1. trigonal Pt2Al3 in P-3m1, tantalum on the aluminum site (6-fold site), 1 in 18: rev-vdW-DF2 mean density of states in a window of roughly ±0.4 eV centred on E_F 0.239 states/eV per atom
2. double perovskite Ba2LiOsO6: TM mean density of states in a window of roughly ±0.4 eV centred on E_F 0.550 states/eV per atom
3. monoclinic ScInGaN3 in C2, neutral missing nitrogen atom (site 3 of 3), 36-atom cell: r²SCAN average outward breathing displacement of the defect's nearest neighbours 0.006 Å, largest host-atom relaxation distance 0.322 Å
4. orthorhombic CsHg2InTe4 in I222: DD-RSH-CAM calculated widest gap in the density of states around E_F 2.518 eV, calculated occupied-unoccupied gap 2.518 eV
5. cubic V2W in Fd-3m, neutral vanadium-on-tungsten antisite, 24-atom cell, W-rich: TPSS formation energy 0.27 eV
6. hexagonal Ga2S3 in P61, Bi substituting for S (site 3 of 3), 1 in 18: DD-RSH-CAM calculated widest gap in the density of states around E_F 1.448 eV, calculated occupied-unoccupied gap 1.448 eV, total spin magnetic moment of the cell 1 Bohr magnetons, max. atomic spin moment m_s 0.304 Bohr magnetons; vs experiment: undoped Ga2S3 (Cc): band gap = 3.4 eV
7. orthorhombic TiMn2Ga3(100) in Cmmm, 3.8 Å film: GGA-PBEsol (remark: doubtful) work function φ 4.29 eV
8. orthorhombic tin(II) oxide (SnO) in Pca2_1, 2D form, 1 layer: r²SCAN+rVV10 electron affinity (EA) 2.62 eV; vs experiment: SnO (P4/nmm): electron affinity = 3.8 eV (printed film about 4 nm thick, UPS)
9. triclinic SrInBF6 in P1: rVV10 calculated E_g 2.89 eV
10. monoclinic TlZnCl3 in Cc: HSE unit cell dimension a 8.605 Å, c 7.158 Å
11. tetragonal CsNa2TaS4(100) in I-42m, 7.2 Å film: HSE calculated minimum direct band gap 3.670 eV
12. CuGeSiP3 in Cm: HSE (remark: doubtful) calculated E_g 0.41 eV
13. trigonal Cd4HgZnSe6 in P3m1, silver on the cadmium site (site 3 of 4), 1 in 16: r²SCAN (remark: doubtful: the moment doesn't fit the electron count, so bands are partly filled on this k-mesh) total spin magnetic moment of the cell 0.556 Bohr magnetons, max. atomic spin moment m_s 0.076 Bohr magnetons
14. rhombohedral Ca3Ir2Ga in R-3c, silicon on the gallium site, 1 in 4: r²SCAN substitution energy -0.60 eV
15. CoPt2Ni2Si4, (11-20) film, about 8 Å thick, with Mo for the outermost Co: GGA-PBEsol mean density of states in a window of roughly ±0.2 eV centred on E_F 0.516 states/eV per atom
16. hexagonal LiBaP in P6_3/mmc: HSE V/N 25.4 Å³/atom
17. rhombohedral dibismuth tritelluride in R-3m, sulfur on the tellurium site (3-fold site), 1 in 21: PET-OMAD-S+D3(BJ) (machine-learned potential) substitution energy -0.28 eV
18. rhombohedral Sc4RhNi2 in R-3m, neutral missing scandium atom (11-fold site), 28-atom cell, from the pure elements: PET-OMat-S (machine-learned potential) formation energy 1.69 eV
19. T′-lanthanum copper oxide in I4/mmm, silicon on the copper site, 1 in 5: GGA-PBEsol mean density of states in a window of roughly ±0.4 eV centred on E_F 0.193 states/eV per atom
20. monoclinic Sc5S7 in C2/m, neutral missing scandium atom (site 1 of 3), 36-atom cell: LDA mean density of states in a window of roughly ±0.4 eV centred on E_F 0.049 states/eV per atom
21. half-Heusler TiRhSb(110), 10.7 Å film: GGA-PBEsol electron affinity (EA) 4.18 eV
22. monoclinic LuHOSe(010) in P2_1/m, 5.8 Å film: TASK electron affinity (EA) 0.96 eV
23. hexagonal SrLaIn in P6_3/mmc: LDA (remark: doubtful: it includes the strain energy of another functional's geometry) formation enthalpy -0.38 eV atom⁻¹
24. TaMo3Se6Te2 in Cm: LDA mean density of states in a window of roughly ±0.4 eV centred on E_F 0.387 states/eV per atom
25. monoclinic VSnS2Se2 in Cm: r²SCAN mean density of states in a window of roughly ±0.4 eV centred on E_F 0.418 states/eV per atom, spin polarization around the Fermi energy 64.00 %, max. atomic spin moment m_s 1.272 Bohr magnetons
26. trigonal Hf3C2N(10-10) in P-3m1, 5.6 Å film: vdW-DF-cx mean density of states in a window of roughly ±0.2 eV centred on E_F 0.581 states/eV per atom
27. L12 ScAl3 in Pm-3m: r²SCAN unit cell dimension a 4.086 Å, volumetric mass density 3.064 g/cm³, ⟨d_NN⟩ 2.889 Å, mean separation ⟨d⟩ between scandium and its 12 closest neighbors 2.889 Å; vs experiment: a = 4.103 Å (L12 ordered cubic, 300 K), density = 3.032 g/cm³ (X-ray density)
28. alpha-sodium vanadium trioxide(110) in C2/c, 13.8 Å film: r²SCAN+D3(BJ) electron affinity (EA) 4.03 eV
29. tetragonal Cs5Hg19 in I4/m, gold on the mercury site (4-fold site), 1 in 19: PET-OMat-S (machine-learned potential) substitution energy 0.01 eV
30. rhombohedral Sc2IrNi3 in R-3m: HSE mean density of states in a window of roughly ±0.4 eV centred on E_F 0.595 states/eV per atom
31. monoclinic CdZn5S6 in Cm, neutral missing sulfur atom (site 5 of 6), 24-atom cell: HSE calculated widest gap in the density of states around E_F 2.312 eV, calculated occupied-unoccupied gap 2.312 eV
32. triclinic Cd3Hg3S5Se in P1, neutral sulfur interstitial, 36-atom cell, from the pure elements: HSE (remark: doubtful: it includes the strain energy of another functional's geometry) formation energy 1.77 eV